Simulation summary

With r2SCAN, we obtain for Pd6Sn2Ge (P-62m) (no spin) an atomic volume of 16.4 Å^3/atom.
Calculations on tolbachite (CuCl2) with r2SCAN+rVV10 yield an atomic volume of 21.2 Å^3/atom. Measurements on it find a volume of 21.92 Å³/atom (diffraction).
With HSE06, we obtain for TlOs(PO4)2 (P-3) an atomic volume of 15.2 Å^3/atom.
Calculations on T-YTaO4 (I41/a) with r2SCANh yield an atomic volume of 12.3 Å^3/atom. In the lab, YTaO4 (P2/c) shows a volume of 12.25 Å³/atom (diffraction).
With r2SCAN+rVV10, we obtain for lead mercury telluride (PbHgTe2) (Pnma) an atomic volume of 34.1 Å^3/atom.
Calculations on sodium lutetium palladium oxide (NaLuPd6O8) (Pm-3) with r2SCAN yield an atomic volume of 11.8 Å^3/atom.
Calculations on cesium potassium sodium antimonide (Cs3K2NaSb2) (P2/m) with PBE yield an atomic volume of 47.8 Å^3/atom.
Calculations on Na2SiSe3 (C2/m) with r2SCAN yield an atomic volume of 26.2 Å^3/atom.
Calculations on sodium aluminum fluoride (Na2Al3F11) (Cmcm) with r2SCAN+rVV10 yield an atomic volume of 11.7 Å^3/atom.
With r2SCAN, we obtain for Ra2PaSbO6 (R-3) an atomic volume of 17.6 Å^3/atom.
Calculations on LaSn (Pnma) with PBE yield an atomic volume of 32.3 Å^3/atom.
With r2SCAN, we obtain for Y2Te3 (Immm) an atomic volume of 32.0 Å^3/atom.
With r2SCAN+rVV10, we obtain for CsTaF6 (R-3) an atomic volume of 17.1 Å^3/atom.
With r2SCAN+D4, we obtain for hafnium titanium sulfide (Hf2TiS6) (P-31m) an atomic volume of 21.7 Å^3/atom.
With PBE, we obtain for aluminum hafnium tantalum oxide (AlHfTaO6) (P-31c) an atomic volume of 11.2 Å^3/atom.
With r2SCAN+U, we obtain for rubidium iron titanium oxide (Rb2FeTiO4) (Fddd) an atomic volume of 20.0 Å^3/atom.
With r2SCAN, we obtain for praseodymium zinc hydride (PrZnH) (P4/mmm) an atomic volume of 17.0 Å^3/atom.
With r2SCAN+rVV10, we obtain for Tl2Au2P2Se6 (C2/m) an atomic volume of 26.0 Å^3/atom. In experiments on Tl2Au2P2Se6 (C2/m), the volume is 25.81 Å³/atom (175 K, diffraction).
Calculations on intermetallic PtAg3 (R-3m) with r2SCAN yield an atomic volume of 16.5 Å^3/atom.
Calculations on intermetallic NaLi3Au2Bi2 (Pm) with r2SCAN yield an atomic volume of 22.8 Å^3/atom.
Calculations on intermetallic LaMnNi4 (F-43m) with r2SCAN yield an atomic volume of 14.4 Å^3/atom.
With r2SCAN, we obtain for intermetallic Li2Pt (Fm-3m) an atomic volume of 17.0 Å^3/atom. Experiment gives Li2Pt (P6/mmm) a volume of 13.46 Å³/atom (diffraction).
Calculations on yttrium zinc germanide (YZnGe) (P63/mmc) with r2SCAN yield an atomic volume of 20.2 Å^3/atom.
With r2SCAN, we obtain for Zr3Pd3Ga2Sb (P3m1) an atomic volume of 20.2 Å^3/atom.